Simulation summary

formula	symmetry	system	experiment	theory	remark	result
Ni3Pt4Cu	P4/mmm, #123	pressure: 5 GPa	-	PBEsol+DMFT	-	calculated E_g 0.0 eV
MoCoSi	P4/nmm, #129	-	-	LDA	doubtful: it includes the strain energy of another functional's geometry	total energy with respect to the Pnma structure 81.31 meV/atom
LuScCu2O2Se2	P4mm, #99	-	-	SevenNet-0+D3(BJ) (machine-learned potential)	-	lowest Γ-point phonon frequency excluding acoustic modes (imaginary reported as negative) 44.50 1/cm
orthorhombic barium indium oxide	-	-0.5% (001) biaxial strain	-	PET-OMat-S (machine-learned potential)	-	strain energy 0.512 meV/atom; average of the two in-plane principal stresses (tension taken as positive) -0.908 GPa
CsCl-type NiHf	-	-	NiHf (Cmcm): formation enthalpy = -96.7 kJ/mol (by direct synthesis calorimetry)	r2SCAN	-	E_f -0.4 eV atom⁻¹
ordered Rb0.5Li1.5S	C2/m, #12	-	-	HSE06	-	calculated E_g 4.2 eV
CoB2SnO6	R-3, #148	-	-	PBEsol	-	E_f -1.9 eV atom⁻¹
Hf2VTe6	C2/m, #12	-	-	rev-vdW-DF2	-	density 7.409 g cm⁻³; average nearest-neighbour interatomic distance 2.806 angstrom; length of lattice vector a 17.66 angstrom; b lattice parameter 3.817 angstrom; cell length c 8.256 angstrom; conventional-cell β 109.1 degrees
KTlI2	R-3m, #166	pressure: 4 GPa	-	HSE06	-	effective mass of electrons 0.36 m₀
SrCdYTaO6	F-43m	-	-	HSE06	-	E_f -2.5 eV atom⁻¹
GeH2F2	C2/m	-	-	r2SCAN+rVV10	doubtful	m_h* (harmonic average over directions) 2.286 m₀
Hg3Zn4Te7	R3m, #160	R3m atomic arrangement with 14% mixed pairs	-	PET-OMat-S (machine-learned potential)	-	E_rel (reference: R3m ordering, 43% unlike pairs) -0.205 meV/atom
FeNiCu2	P4mm	-	-	PET-OMat-S (machine-learned potential)	-	Voigt–Reuss–Hill shear modulus 62.15 GPa; Young's modulus (Voigt–Reuss–Hill average) 163.9 GPa; C11 261.2 GPa; C12 63.54 GPa; C13 127.0 GPa; C33 199.1 GPa
La2FePdGe4	Amm2, #38	FM	-	vdW-DF-C09	doubtful: it includes the strain energy of another functional's geometry	E_f -0.7 eV atom⁻¹
ZnGa2GeO6	P-3m1, #164	-	-	rev-vdW-DF2	without LO-TO splitting	highest Γ-point phonon frequency 767 1/cm
BeGeN2	I-42d	-	-	MACE-MPA-0 (machine-learned potential)	-	C44 203.9 GPa; polycrystalline Poisson's ratio ν (Hill average) 0.207; v_L (polycrystal) 9.001 km s⁻¹; speed of sound (shear waves, polycrystal) 5.470 km s⁻¹; Θ_D (elastic) 850.7 K
YBiCu2Te4	P2/m, #10	-	-	r2SCAN	-	cell volume per atom 29 Å3/atom
HfZr2Pd4As4	Pm, #6	-	-	r2SCAN	-	E_f -0.9 eV atom⁻¹
Fe6AlGaSi4	P6/mmm, #191	-	-	rVV10	-	calculated E_g 0.0 eV
TaCr3Al2C2	P3m1, #156	-	-	r2SCAN	-	DOS within ~0.2 eV of E_F 0.658 states/eV per atom; Voigt–Reuss–Hill shear modulus 140.5 GPa; Young's modulus (Voigt–Reuss–Hill average) 341.6 GPa; C11 381.7 GPa; C12 96.25 GPa; C13 122.5 GPa
Zr2Ir2GaAl	P-6m2, #187	-	-	PET-OMAD-S (machine-learned potential)	without LO-TO splitting	highest Γ-point phonon frequency 359 1/cm
Ni2Se3	R-3, #148	-	-	PET-OMat-S (machine-learned potential)	-	bulk elastic modulus 70 GPa
ordered NbTe0.25S1.75	P3m1, #156	shear strain of +1.12% between the [11-20] and [0001] directions	-	rev-vdW-DF2	-	DOS within ~0.4 eV of E_F 0.537 states/eV per atom; strain energy 0.130 meV/atom; shear stress 0.184 GPa
Ru3CoAgAl4	Fmm2	+1.2% biaxial strain in the (001) plane	-	HSE06	-	net spin moment 0.3 μB/atom
Nb2S5	Pnma, #62	-	-	PBEsol	-	cell volume per atom 24 Å3/atom
SrCd4Mg	P4/mmm, #123	-	-	r2SCAN	-	cell volume per atom 25 Å3/atom
YRu3AlSn	P63/mmc, #194	-	-	HSE06	-	DOS within ~0.4 eV of E_F 0.638 states/eV per atom
rhombohedral indium(II) selenide	-	-2% strain applied along the [1-100] axis	-	rev-vdW-DF2	-	cell volume per atom 30 Å3/atom
Mn2FePb3	Cmmm, #65	-	-	LDA	-	net spin moment 1.0 μB/atom
RuNiCu	Imm2, #44	-	-	rev-vdW-DF2	-	cell volume per atom 12 Å3/atom
wurtzite aluminum monophosphide	P63mc, #186	-2.25% (0001) biaxial strain	-	PBEsol	-	m_h* (harmonic average over directions) 0.433 m₀; strain energy 12.57 meV/atom; average of the two in-plane principal stresses (tension taken as positive) -4.495 GPa
ordered CdS0.8Se0.2	I4/m, #87	-	-	PBEsol	-	bulk elastic modulus 81 GPa